First-principles data

Crystal; Symmetry; System; experimental value; Functional; Average volume per atom [Å³ per atom]
Sc₃NbN₄; P6₃/mmc, No. 194; -; -; DFT-r2SCAN; 11
LiGeTe₂; P2/m, No. 10; -; -; r²SCAN+rVV10; 28
FeGaPo₂; P2/c, No. 13; -; -; DFT-r2SCAN; 31
MoPt₃P₅; Pca2₁, No. 29; -; -; r²SCAN+rVV10; 16
Ti₂SnS₆; P-31m, No. 162; -; -; rev-vdW-DF2; 20
magnesium telluride; P4/nmm, No. 129; without spin polarization; MgTe (P63mc): volume = 32.42 Å³/atom (diffraction); r²SCAN+rVV10; 31
Zn₂GeO₃; Pma2, No. 28; -; -; DFT-r2SCAN; 14
Co₅Al₂Te₃; P4/mmm, No. 123; -; -; r²SCAN+rVV10; 18
Fe₃MoO₆; Ia-3, No. 206; -; -; r²SCAN+U; 11
hafnium nitride; P6₃/mmc, No. 194; -; HfN (Fm-3m): volume = 11.53 Å³/atom (diffraction); DFT-r2SCAN; 12
GeW2O7; P-1; -; -; r²SCAN+U+rVV10; 11
Nb₇O₈; Cmmm, No. 65; -; -; DFT-r2SCAN; 12